Simulation summary

| Crystal | Symmetry | System | lab value | Method | Remark | Result |
|---|---|---|---|---|---|---|
| (10-10)-oriented hexagonal HfNi3Ge2 surface | P6_3/mmc, hexagonal | 3.5 Å thick layer | - | DFT-PBEsol | - | surface formation energy 1.87 J/m2 |
| FeIr3 | P4/mmm | Lu substituting for Ir (site 1 of 2), 1 in 24 | - | SOGGA | doubtful: it includes the strain energy of another functional's geometry | energy of substitution -0.25 eV |
| tetragonal ScPd5Si | P4/mmm, tetragonal | In_Si defect, 1 out of 4 | - | DFT-PBEsol | - | density of states within about 0.4 eV of the Fermi energy 0.305 states/eV per atom |
| Hf2TiSe6 | - | neutral V_Ti defect in a sheet, calculated in a cell of 36 atoms | - | DFT-r2SCAN | - | calculated largest energy gap near the Fermi level 0.529 eV; calculated occupied-unoccupied gap 0.000 eV |
| Ga5P3As2 | Cm | (010) surface, 3.9 Å film | GaP0.6As0.4 (alloy, F-43m): smallest direct gap = 2.16 eV (polycrystal, 1e+17 carriers per cm³, 300 K, electroreflectance) | DFT-PBEsol | - | calculated smallest direct gap 1.852 eV |
| (101)-oriented tetragonal RuRh4Al5 surface | P4/mmm, tetragonal | 5.8 Å thick layer | - | optPBE-vdW | - | calculated bandgap 0.00 eV |
| (110)-oriented tetragonal Sc3TiIr4 surface | P4/mmm, tetragonal | 10.9 Å thick layer | - | HISS | doubtful: it includes the strain energy of another functional's geometry | surface formation energy 2.30 J/m2 |
| CuAgAu2In2Al2Te8 | C2 | - | - | DFT-HSE06 | - | heat of formation -0.40 eV per atom |
| rutile vanadium dioxide | P4_2/mnm, tetragonal | S_O defect, 1 out of 16 | - | DFT-HSE06 | - | density of states within about 0.4 eV of the Fermi energy 0.001 states/eV per atom; net spin magnetisation per cell 8 Bohr magnetons; largest local magnetic moment (spin contribution) 1.181 Bohr magnetons |
| Ga11SiP4As6Sb2 | Cm | - | - | optB88-vdW | - | calculated occupied-unoccupied gap 0.000 eV |
| (10-11)-oriented D019 Ti3Sn surface | P6_3/mmc, hexagonal | 10.3 Å thick layer | - | DFT-HSE06 | doubtful: it includes the strain energy of another functional's geometry | surface formation energy 2.03 J/m2 |
| CuAgIn2Te4 | Pm | - | - | DFT-r2SCAN | - | density of states within about 0.4 eV of the Fermi energy 0.145 states/eV per atom; ΔH_mix relative to CuInTe2 (R3m) and AgInTe2 (R3m) 0.367 meV/atom |
| trigonal PbZnTe2 | P3m1, trigonal | ultrathin sheet, 2 monolayers | - | DFT-PBEsol | - | harmonic average of the effective mass of holes over crystal directions 0.791 m0 |
| monoclinic Sc5BiSb3Te | Cm, monoclinic | - | - | DFT-r2SCAN | - | avg. distance from Bi to its 6 NNs 2.976 Å; avg. distance from Sb to its 6 NNs 2.941 Å |
| (11-20)-oriented rhombohedral Ti2Nb2C3N surface | R-3m, rhombohedral | 7.7 Å thick layer | - | HISS | - | density of states within about 0.2 eV of the Fermi energy 0.232 states/eV per atom |
| orthorhombic LaCo2Ga5 | Immm, orthorhombic | - | - | DFT-r2SCAN | - | heat of formation -0.42 eV per atom |
| (001)-oriented monoclinic Cu2ZrTe3 surface | C2/m, monoclinic | 21.4 Å thick layer | - | BEEF-vdW | - | density of states within about 0.2 eV of the Fermi energy 0.088 states/eV per atom |
| rhombohedral ZnAl2SnO6 | R3, rhombohedral | neutral V_O defect (site 1 of 2), 40 atoms per supercell, pure elements as reference | - | r²SCAN+D3(BJ)-ATM | - | defect formation energy 5.88 eV |
| (100)-oriented tetragonal HfCoSi surface | P4/nmm, tetragonal | 11.1 Å thick layer | - | HISS | - | density of states within about 0.2 eV of the Fermi energy 0.288 states/eV per atom |
| (110)-oriented tetragonal NbRh2Al3 surface | P4/mmm, tetragonal | 10.4 Å thick layer | - | rev-vdW-DF2 | - | density of states within about 0.2 eV of the Fermi energy 0.604 states/eV per atom |
| orthorhombic CdHg2SSeTe | Imm2, orthorhombic | - | - | DFT-PBEsol | doubtful: it relaxed to a cell whose proportions differ from the given one's by over 8% | ΔH_mix relative to Cd3SSeTe (Imm2) and Hg3SSeTe (Imm2) -15.5 meV/atom |
| trigonal ordered HfS0.75Se0.75Te0.5 | P3m1, trigonal | neutral V_Hf defect (site 3 of 4), calculated in a cell of 36 atoms | - | TM | - | density of states within about 0.4 eV of the Fermi energy 0.130 states/eV per atom |
| tetragonal CaMg2CdTe4 | I4/mmm, tetragonal | - | - | DFT (LDA) | - | Hill-averaged shear modulus GH 30.17 GPa; Hill-averaged Young's modulus 76.41 GPa; stiffness matrix element C11 110.8 GPa; stiffness matrix element C12 24.06 GPa; stiffness matrix element C13 27.33 GPa; stiffness matrix element C33 112.0 GPa |
| SrAgBi | F-43m | (110) surface, 12.5 Å film | - | optB88-vdW | - | electron affinity 3.70 eV |
| Nb2Au3 | I4/mmm | (110) surface, 8.1 Å film | - | DFT-PBEsol | - | density of states within about 0.2 eV of the Fermi energy 0.895 states/eV per atom |
| (11-20)-oriented rhombohedral ordered In0.8Ga0.2As surface | R3m, rhombohedral | 4.2 Å thick layer | In0.8Ga0.2As (alloy, zinc blende, F-43m): band gap = 0.52 eV (film, 300 K, photoluminescence) | LAK | - | calculated bandgap 1.89 eV |
| triclinic MnSb2S4 | P-1, triclinic | Se_S defect (site 4 of 4), 1 out of 16 | undoped MnSb2S4 (phase not stated): band gap = 1.0 eV (600 to 750 K, thermal gap, electrical conductivity) | MS2 | not the ground state | calculated largest energy gap near the Fermi level 0.860 eV; calculated occupied-unoccupied gap 0.860 eV |
| rhombohedral AlB3N4 | R3m, rhombohedral | - | - | WC | doubtful: it includes the strain energy of another functional's geometry | heat of formation -1.32 eV per atom |
| monoclinic Al3BNP3 | Cm, monoclinic | - | - | PET-OMAD-S+D3(BJ) (machine-learned potential) | - | mean atomic volume 15.1 Å³ per atom |
| stannite Cu2ZnGeS4 | I-42m | Ti substituting for Zn, 1 in 5 | undoped Cu2ZnGeS4 (stannite, I-42m): band gap = 2.25 eV (300 K, direct) | DFT-HSE06 | - | calculated largest energy gap near the Fermi level 0.981 eV |
| monoclinic Cu2HgSnSe3S | Cm, monoclinic | - | - | DFT-HSE06 | - | mean atomic volume 24.0 Å³ per atom |
| Fe2Ge | - | (10-10) film, about 11 Å thick, with Co for the outermost Fe | - | DFT-HSE06 | - | net magnetic moment μ 1.75 μ_B/atom |